{"formula": "Li3Hg2In3Se8", "sg": "P-4", "xc": "TASK", "calculated minimum direct band gap [eV]": 2.059}
{"formula": "SnO2", "sg": "P-3m1", "xc": "DFT-HSE06", "calculated minimum direct band gap [eV]": 3.591, "measured": "SnO2 (tetragonal, P42/mnm): band gap 3.6 eV"}
{"formula": "CdBi2S4", "sg": "R-3m", "xc": "HSE06+D3", "calculated minimum direct band gap [eV]": 1.673}
{"formula": "orthorhombic LaInO3", "xc": "DFT-r2SCAN", "calculated minimum direct band gap [eV]": 3.485}
{"formula": "C2N2O6S2", "sg": "C2/c", "case": "under 3 GPa pressure", "xc": "rVV10", "calculated minimum direct band gap [eV]": 3.636}
{"formula": "SnSb2Te4", "sg": "R-3m", "case": "[1-100] axis strained by +1.5%, remaining dimensions unchanged", "xc": "r2SCAN+rVV10", "calculated minimum direct band gap [eV]": 0.364}
{"formula": "CuHg2GaSe4", "sg": "Cm", "xc": "DFT-HSE06", "calculated minimum direct band gap [eV]": 0.250}
{"formula": "C3HBrTe3", "sg": "P2_1/c", "case": "under 4 GPa pressure", "xc": "HSE06+D3", "calculated minimum direct band gap [eV]": 1.455}
{"formula": "Al3NbO7", "sg": "Pnma", "xc": "DFT-HSE06", "calculated minimum direct band gap [eV]": 4.173}
{"formula": "MgPb3TeS2Se", "sg": "P1", "case": "under 1 GPa pressure", "xc": "mBJ", "calculated minimum direct band gap [eV]": 1.609}
{"formula": "chalcopyrite MgSiAs2", "sg": "I-42d", "xc": "DFT-PBEsol", "calculated minimum direct band gap [eV]": 1.064, "measured": "optical gap 1.83 eV (at an unstated temperature)"}
{"formula": "SiBiSe3", "sg": "R-3", "xc": "PBEsol+D3", "calculated minimum direct band gap [eV]": 0.768}
{"formula": "Li9BiSb2", "sg": "Immm", "case": "+1.5% biaxial strain in the (001) plane", "xc": "GW (G₀W₀@r2SCAN)", "calculated minimum direct band gap [eV]": 1.320}
{"formula": "ordered In0.2Al0.8P0.2Sb0.8", "sg": "I-4", "xc": "DFT-r2SCAN", "calculated minimum direct band gap [eV]": 1.799}
{"formula": "Al6BAs7", "sg": "R3m", "case": "+0.75% biaxial strain in the (0001) plane", "xc": "DFT-HSE06", "calculated minimum direct band gap [eV]": 1.070, "strain energy per atom [meV per atom]": 1.449, "average of the two in-plane principal stresses (tension taken as positive) [GPa]": 1.280}
{"formula": "chalcopyrite CuAlS2", "case": "under biaxial strain of -2% in the (110) plane", "xc": "DFT-HSE06", "calculated minimum direct band gap [eV]": 3.001, "median optical transition energy [eV]": 7.902, "measured": "unstrained CuAlS2 (chalcopyrite, I-42d): band gap 3.5 eV (298 K)"}